How well do first-principles methods describe C4H8Br2CdO4Pb2 (P-1)?

### Volume
| source | value | notes |
|---|---|---|
| r²SCAN+rVV10 | 13.67 Å³/atom | calculated |
| lab | 14.27 Å³/atom | 293 K, diffraction |